DFT results

formula  symmetry  case  functional  result  measured
cubic Cs2 Te1  Fm-3m  -  r²SCAN  theoretical band gap E_g 2.19 eV  Cs2 Te1 (Pnma): band gap = 3.2 eV (p-type)
hexagonal Fe2 O3  P63/mmc  -  r²SCAN+U  average volume per atom 10.7 Å³/atom  Fe2 O3 (R-3c): volume = 10.04 Å³/atom (diffraction)
K2AgAuI6  C2/m  -  HSE  theoretical minimum direct band gap 1.15 eV  -
rhombohedral Li1 Se2 U1  R-3m  -  HSE  magnetic moment per atom 0.75 μB/atom  -
trigonal C6 Fe1 N6 Zn2  P-31m  -  r²SCAN+rVV10  magnetic moment per atom 0.00 μB/atom  -
tetragonal Li2 Mn1 N2  P-4m2  -  r²SCAN  average volume per atom 9.1 Å³/atom  -
trigonal Cl1 Cu1  P3  spin-unpolarized  r²SCAN  formation enthalpy -0.52 eV per atom  Cl1 Cu1 (F-43m): formation enthalpy = -137.2 kJ/mol
rhombohedral Br6 La1 Na3  R3  -  r²SCAN  crystal density 3.52 g/cm^3; signed distance to the hull of all other phases (positive above) 29 meV atom⁻¹; crystal binding energy relative to isolated atoms 3.49 eV per atom  -